Simulation summary

CsCl-type AlPd, under uniaxial strain of +1% in the [111] direction | HSE06 | calculated band gap 0.00 eV
F8Na3Ta in #15, at a pressure of 6 GPa | PBEsol | volume per atom 11.1 Å³ per atom; vs experiment: F8Na3Ta (C2/c) at ambient pressure: volume = 12.42 Å³/atom (diffraction)
Bi2O2S in Pnnm | r2SCAN (remark: doubtful: the cell may not be fully relaxed) | volume per atom 17.8 Å³ per atom
AlFe2 in #164 | revTPSS (remark: doubtful: it includes the strain energy of another functional's geometry) | formation energy per atom -0.23 eV/atom
TiP-type AsHf in #194 | SCAN | density of states N(E) averaged over approximately EF ± 0.2 eV 0.267 states/eV per atom
ZrS2 in P63mc, +0.5% biaxial strain in the (0001) plane | HSE06+D3 | volume per atom 23.7 Å³ per atom
Cl2IRb in #194 | r2SCAN | volume per atom 46.9 Å³ per atom
Ni2Si6Ti in #164, (0001) biaxial strain, ε = -2% | r2SCAN | strain perpendicular to the (0001) plane 1.142 %
GaIn3PdSr in #8, under uniaxial strain of -0.5% in the [010] direction | PBEsol | volume per atom 22.7 Å³ per atom
CsI5Zn2 in #5 | TASK | mh* (harmonic average over directions) 1.601 m0
Mo3NbSSe7 in #156, (0001) biaxial strain, ε = -1.6% | r²SCAN+rVV10 | unit-cell edge length a 3.274 Å | length of lattice vector c 26.06 Å | theoretical density 6.628 g/cm³ | mean nearest-neighbor separation 2.515 Å | shortest Nb–X distance (X in the first shell) 2.562 Å | longest Nb bond length in the first coordination shell 2.564 Å
N5Zr4 in #87, (001) biaxial strain, ε = -0.8% | PBEsol | volume per atom 12.6 Å³ per atom
B2 PuS | SOGGA | formation energy per atom -1.67 eV/atom; vs experiment: PuS (Fm-3m): formation enthalpy = -105 kcal/mol (298 K)
IrAgNi2Al4 in I4mm | PBEsol | softest optical mode frequency at q = 0 (negative if unstable) 101.6 cm^-1
GdSc2ZnN in P4/mmm | PBEsol+U+D3(BJ) | C13 37.04 GPa | C33 243.7 GPa | C44 64.00 GPa | maximum atom-resolved spin moment 7.026 Bohr magnetons | Poisson's ratio (Voigt–Reuss–Hill average) 0.227 | vL (polycrystal) 5.774 km s⁻¹
NiV7 in #139 | MACE-MPA-0 (machine-learned potential) | G_VRH 51.20 GPa | VRH-averaged elastic modulus E 141.3 GPa | C11 259.8 GPa | C12 173.0 GPa | C13 157.4 GPa | C33 275.2 GPa